First-principles data

[HSE06] ordered Rb1.75Li0.25O in P-43m: volume = 24.2 Å³ per atom
[GGA-PBEsol] W2CaBaO8 in I-4m2: theoretical smallest direct gap = 4.495 eV
[MACE-MPA-0 (machine-learned potential)] InNi2PdSb in P3m1: formation energy = -0.26 eV per atom
[HSEsol] Ta2ZnAl in Amm2: density of states within about 0.2 eV of the Fermi level = 0.353 states/eV per atom, mean Fermi velocity = 4.748 10⁵ m/s, shear modulus (Hill average) = 71.51 GPa, Young's modulus (Hill average) = 189.0 GPa, Poisson's ratio (Hill average) = 0.322, longitudinal speed of sound in a polycrystal = 4.800 km/s
[PET-MAD-S 1.6 (machine-learned potential)] InGa3PBi3 in Amm2: bulk modulus = 43 GPa
[r²SCAN] AlLiC2O6 in R-3 (remark: doubtful): hole mass (harmonic mean over directions) = 3.510 m_e
[HSE06] Sc6O in P-31m, at 1.5 GPa (remark: without LO-TO splitting): highest zone-center phonon frequency = 354 cm⁻¹
[HSE06] Sb2CrO2Te3 in I4/mmm: density of states within about 0.2 eV of the Fermi level = 0.397 states/eV per atom, spin polarisation near the Fermi level = 3.82 %, largest spin moment on one atom = 3.573 μB
[GGA-PBEsol] BaMgCu in P4/nmm: bulk modulus = 19 GPa
[r²SCAN+D3(BJ)] W3MoS4Te4 in P3m1, -1% biaxial strain in the (0001) plane: lattice constant a = 3.305 Å, lattice constant c = 26.74 Å, density = 8.441 g/cm³, mean distance to the nearest neighbour = 2.537 Å, shortest distance from S to its first shell of neighbours = 2.415 Å, longest distance from S to its first shell of neighbours = 2.438 Å
[HSE06] MoRuNi2 in I-4m2: theoretical band gap = 0.00 eV
[HSE06] AlAsO4 in P3121: theoretical band gap = 6.28 eV
[HSE06] Ga4InAgS4Se4 in P-42m: lattice constant a = 5.388 Å, lattice constant c = 11.82 Å, density = 4.574 g/cm³, mean distance to the nearest neighbour = 2.401 Å, mean distance from S to its 3 nearest neighbours = 2.411 Å
[r²SCAN] WMoN in Pmmn: volume = 12.0 Å³ per atom
[WC] Sr2MgAs2 in Cmc21: volume = 28.4 Å³ per atom
[PET-OMat-S (machine-learned potential)] MoNb2W6Ta3 in Immm: shear modulus (Hill average) = 81.09 GPa, Young's modulus (Hill average) = 218.8 GPa, highest zone-centre vibration of the computed cell = 246.8 cm⁻¹, energy of mixing from TaW2Mo and TaW2Nb in the Immm structure = -3.590 meV/atom, Poisson's ratio (Hill average) = 0.349, longitudinal speed of sound in a polycrystal = 4.705 km/s
[GGA-PBEsol] ZnTiMg in P4/nmm, with the lattice vectors of MgHfZn (remark: without LO-TO splitting): highest zone-center phonon frequency = 242 cm⁻¹
[LC-ωPBE] Cu2MnSiSe4 in I-42m: shear modulus (Hill average) = 28.11 GPa, Young's modulus (Hill average) = 74.85 GPa, elastic constant C11 = 100.9 GPa, elastic constant C12 = 66.73 GPa, elastic constant C13 = 60.02 GPa, elastic constant C33 = 92.55 GPa
[rev-vdW-DF2] CdN6 in C2, at 15 GPa: theoretical smallest direct gap = 1.327 eV
[evGW0@r²SCAN] GaBNP in Pmc2_1, -1.2% [100] uniaxial strain: theoretical smallest direct gap = 1.701 eV
[HSEsol] ScLuIn6O2 in Fm-3m: theoretical band gap = 0.00 eV
[GGA-PBEsol] AgBa2 in Amm2 (remark: without LO-TO splitting): highest zone-center phonon frequency = 98 cm⁻¹
[r²SCAN+rVV10] Sr2CuO3 in Immm: volume = 14.3 Å³ per atom [measured: volume 14.54 Å³/atom (diffraction)]
[r²SCAN] In2Au3AgPd6 in Cm: elastic Debye temperature = 245.4 K
[GGA-PBEsol] Ga3InSc4Sr4 in I4mm: longitudinal speed of sound in a polycrystal = 3.985 km/s, transverse speed of sound in a polycrystal = 2.216 km/s, elastic Debye temperature = 240.3 K
[r²SCAN] PdCd in Pnma: lattice constant a = 5.137 Å, lattice constant b = 4.682 Å, lattice constant c = 5.663 Å, density = 10.67 g/cm³, mean distance to the nearest neighbour = 2.812 Å
[N12] Sc2InAlN4 in P2/m: static dielectric constant = 58.2
[r²SCAN] InGa5P3Sb3 in P3m1 (remark: without LO-TO splitting): highest zone-center phonon frequency = 356 cm⁻¹
[HSE06] Au2Y3Si in P4/mmm, with the lattice vectors of Y3Au2Ga: density of states within about 0.2 eV of the Fermi level = 0.473 states/eV per atom
[PET-OMAD-S (machine-learned potential)] ordered In0.5Al0.5Se in C2/c: formation energy = -0.65 eV per atom
[PET-MAD-S 1.6 (machine-learned potential)] Pb3Sr2BaSe4S2 in C2: bulk modulus = 46 GPa
[SevenNet-l3i5 (machine-learned potential)] PbNi2O4 in Fd-3m: lowest optical phonon at the zone centre (negative if imaginary) = 83.34 cm⁻¹